Simulation summary

Task: estimate the PBEsol result for CrRh (R-3m) (remark: not the ground state; doubtful).
Answer: bulk modulus B0 287 GPa

Q: What does PBEsol give for stannite Cu2ZnGeS4 (I-42m)?
A: The onset of the high-absorption region (α ≥ 10/μm) is 1.524 eV, the reflectance R at λ = 589 nm is 26.71 %, the n at 589 nm is 2.964, the k (589 nm) is 0.681, the n at 193 nm is 2.451 and the k (193 nm) is 1.944.
Measurements on Cu2ZnGeS4 (I-4) find a refractive index of 2.65 (at 886 nm, variable-angle spectroscopic ellipsometry).

Task: estimate the r2SCAN result for tetragonal CuN₂Pd (I-42d, tetragonal).
Answer: calculated density 6.993 g/cm3, average nearest-neighbor distance ⟨dNN⟩ 1.955 Å, lattice parameter a 4.544 Å, unit cell dimension c 9.107 Å and average Cu-site bond length (4 nearest neighbors) 1.940 Å

Task: estimate the PBEsol result for SrLa2SnO6 (R-3).
Answer: C13 39.38 GPa, C33 137.9 GPa, C44 38.20 GPa, Poisson's ratio (Voigt–Reuss–Hill average) 0.284, aggregate compressional wave velocity VP 5.059 km s⁻¹ and vt (polycrystal) 2.777 km s⁻¹

Q: What does r2SCAN give for MgScIr4 (F-43m) (+0.5% uniaxial strain along [111])?
A: The volume per atom is 16.5 Å³/atom.

Task: estimate the PBEsol result for rhombohedral HRbSeZn (R-3m, rhombohedral).
Answer: theoretical minimum vertical band gap 1.774 eV

Q: What does r2SCAN give for titanite-type CaGe₂O₅ (C2/c, monoclinic) ((100) plane strained biaxially by -1.2%)?
A: The lattice parameter a is 6.572 Å, the b-axis length is 8.704 Å, the unit cell dimension c is 6.813 Å, the calculated density is 4.897 g/cm3, the average nearest-neighbor distance ⟨dNN⟩ is 1.831 Å and the minimum first-shell coordination distance d_min of O is 1.747 Å.
As measured, unstrained CaGe2O5 (phase not stated) has a density of 4.86 g/cm³.

Q: What does SevenNet-0 (machine-learned potential) give for cubic FeGaIrNi (F-43m, cubic) (remark: doubtful: the cell is unstable against strain in DFT)?
A: The G_VRH is 12.69 GPa, the VRH Young's modulus is 37.30 GPa, the C11 is 202.3 GPa, the C12 is 200.5 GPa, the C44 is 38.18 GPa and the Poisson's ratio (Voigt–Reuss–Hill average) is 0.469.

Task: estimate the PBEsol+D3(BJ) result for orthorhombic ClCu₃I₂ (Imm2, orthorhombic).
Answer: frequency of the lowest Γ-point optical mode (negative values denote imaginary frequencies) 36.33 cm⁻¹

Q: What does r2SCAN give for triclinic F₆MnTi (P-1, triclinic)?
A: The bulk modulus B0 is 14 GPa.

Task: estimate the HISS result for SrPtSn2Ge (I4mm).
Answer: C33 133.7 GPa, C44 38.83 GPa, Poisson's ratio (Voigt–Reuss–Hill average) 0.287, aggregate compressional wave velocity VP 3.978 km s⁻¹, vt (polycrystal) 2.172 km s⁻¹ and Debye temperature derived from elastic moduli 250.8 K

Task: estimate the MACE-MPA-0 (machine-learned potential) result for YGe3 (I4/mmm).
Answer: frequency of the lowest Γ-point optical mode (negative values denote imaginary frequencies) 29.25 cm⁻¹

Task: estimate the PBEsol result for monoclinic AsCdCs₂H (P2₁/m, monoclinic).
Answer: ΔEf -0.32 eV per atom

Q: What does LDA give for triclinic C₄H₅N₃O₅ (P-1, triclinic) (remark: doubtful: it includes the strain energy of another functional's geometry)?
A: The ΔEf is -0.74 eV per atom.

Task: estimate the OFR2 result for orthorhombic Al₄Co₂NiRu (Pmm2, orthorhombic).
Answer: magnetic moment per atom 0.05 μB per atom

Task: estimate the HSE06 result for tetragonal CoPdTi₆ (I4/mmm, tetragonal).
Answer: bulk modulus B0 143 GPa